First-principles data

r2SCAN predicts that C substituting for N in GaAlNAs [Pmm2] (1 in 8) (remark: doubtful: the average over energy may be far from the value at the Fermi level itself, and can even change the other way) has a density of electronic states g(E) within roughly 0.4 eV on either side of the Fermi level of 0.142 states/eV per atom.
PBE gives the Au$_{Cu}$ defect in tetragonal SrCaCu$_2$O$_4$ (strontium calcium copper oxide) [I4/mmm, no. 139] (x_Au = 12.5%) an a-axis lattice constant of 5.606 Å, a unit cell dimension c of 6.709 Å, an avg. dopant–NN distance (4 neighbors) of 2.052 Å and a ΔV$_{atom}$/V$_{atom}$ of 1.946 %.
RPBE+D3 predicts that the (101) surface plane of tetragonal KInTe$_2$ (potassium indium telluride) [I4/mcm, no. 140] (11.4-Å-thick slab) has a valence band maximum below the vacuum level of 4.7 eV.
r2SCAN predicts that the (010) surface plane of monoclinic Na$_3$In$_2$CoO$_6$ (sodium indium cobalt oxide) [C2/m, no. 12] (14.1-Å-thick slab) has an average nearest-neighbor distance ⟨d$_{NN}$⟩ of 2.089 Å, a vertical distance between the film's topmost and bottommost nuclei of 12.45 Å and a shortest interatomic distance of 1.940 Å.
SevenNet-0 (machine-learned potential) gives the (10-10) surface plane of L11 PtCu [R-3m, no. 166] (4.7-Å-thick slab) a surface formation energy of 1.7 J/m².
optB86b-vdW gives monoclinic Bi1 Cl16 Nb2 Sb1 [C2, no. 5] a harmonic mean of the directional hole effective masses of 1.932 mₑ.
r2SCAN predicts that cubic CaSn$_3$Se$_4$ (calcium tin selenide) [Pm-3m, no. 221] has a formation energy per atom of -0.9 eV per atom.
PBEsol predicts that the (010) surface plane of monoclinic Cd3 Mg1 S2 Se2 [Cm, no. 8] (8.4-Å-thick slab) has a valence band maximum below the vacuum level of 6.0 eV.
PET-OMat-S (machine-learned potential) gives the neutral Se$_{i}$ defect in NaCl-type strontium monoselenide (Se-rich environment, 32 atoms per supercell) a ΔE$_f$ of 1.9 eV.
r2SCAN predicts that the (010) surface plane of orthorhombic HfTiN (hafnium titanium nitride) [Cmmm, no. 65] (7.5-Å-thick slab) has a density of electronic states g(E) within roughly 0.2 eV on either side of the Fermi level of 0.808 states/eV per atom.
r²SCAN+rVV10 predicts that As_P (next to 2 Mo and 4 Ta) in Ta2WMoP4 [No. 8] (12.5% As doping) has a density of electronic states g(E) within roughly 0.4 eV on either side of the Fermi level of 0.397 states/eV per atom.
PBE gives the (11-20) surface plane of rhombohedral ordered ZnS$_{0.6}$Se$_{0.4}$ [R3m, no. 160] (7.9-Å-thick slab) an average nearest-neighbor distance ⟨d$_{NN}$⟩ of 2.334 Å, a vertical distance between the film's topmost and bottommost nuclei of 6.569 Å and a shortest interatomic distance of 2.267 Å.
PBEsol gives NaLi2C3 [Imm2] a bulk modulus of 31 GPa.
PBEsol predicts that the (11-20) surface plane of trigonal Al3 As1 P2 [P3m1, no. 156] (5.9-Å-thick slab) has a valence band maximum below the vacuum level of 5.5 eV.
PBE+D3 predicts that the (110) surface plane of bcc indium metal (16.2-Å-thick slab) (remark: doubtful: it includes the strain energy of another functional's geometry) has a surface formation energy of 0.5 J/m². When In (I4/mmm) is measured, the mean surface energy is 0.63 J/m² (generally measured just below melting point).
PBEsol gives Pb substituting for Ga (site 3 of 3) in Ga5AlAs3Sb3 [R3] (1 in 10) an a-axis lattice constant of 7.273 Å, a unit cell dimension c of 20.82 Å, an avg. dopant–NN distance (4 neighbors) of 2.841 Å and a ΔV$_{atom}$/V$_{atom}$ of 3.037 %.
PBE predicts that the neutral V$_{C}$ defect (site 1 of 2) in monoclinic C2 Hf6 N6 Ti1 Zr1 [Pm, no. 6] (32-atom supercell) has an average outward displacement of the defect's nearest neighbors of 0.057 Å and a maximum change in position of a host atom of 0.066 Å.
PBEsol gives monoclinic MgGeO$_3$ (magnesium metagermanate) [C2/m, no. 12] (remark: without LO-TO splitting) a top zone-centre optical mode of 815 1/cm. As measured, MgGeO3 (R-3) has a highest zone-centre phonon of 719 cm⁻¹ (powder, 293 K, Raman spectroscopy).
revTPSS predicts that Sn substituting for Ti in delta-TiH2 [Fm-3m] (1 in 16) (remark: doubtful: it includes the strain energy of another functional's geometry) has a substitutional energy of 4.9 eV.
HSE06@PBE gives cubic perovskite CsCdF3 [Pm-3m] a calculated largest eigenvalue gap in the neighborhood of the Fermi level of 5.297 eV and a calculated HOMO-LUMO gap of 5.297 eV.
PBE predicts that LiNbO3-type lithium metatantalate has an a-axis lattice constant of 5.191 Å, a unit cell dimension c of 13.91 Å, a crystallographic density D$_x$ of 7.239 g cm⁻³, an average nearest-neighbor distance ⟨d$_{NN}$⟩ of 1.956 Å and a shortest interatomic distance of 1.930 Å. In the lab, it shows a = 5.151, c = 13.773 Å (single crystal, 298 K, near-stoichiometric composition) and a density of 7450 kg/m³ (single crystal, trigonal 3m).
PET-OMat-S (machine-learned potential) predicts that trigonal C1 Hf2 N2 Zr1 [P-3m1, no. 164] has an elastic constant C$_{44}$ of 165.1 GPa, a ν$_H$ of 0.242, a polycrystalline P-wave velocity of 6.287 km s⁻¹, a speed of sound (shear waves, polycrystal) of 3.668 km s⁻¹ and a Debye temperature (elastic) of 527.2 K.
r2SCAN gives rhombohedral intermetallic CoPt [R-3m, no. 166] a density of electronic states g(E) within roughly 0.2 eV on either side of the Fermi level of 0.839 states/eV per atom, a ⟨v$_F$⟩ of 4.606 10⁵ m/s, a spin polarization around the Fermi energy of -62.22 % and a largest atomic spin magnetic moment of 2.063 Bohr magnetons. In the lab, CoPt (CuAuI type, P4/mmm) shows an ordered moment of 1.6 μB (for Co, ordered).
PBE predicts that the (11-20) surface plane of trigonal ordered Cd$_{0.5}$Zn$_{0.5}$O [P3m1, no. 156] (6.9-Å-thick slab) has an electron affinity χ of 4.9 eV.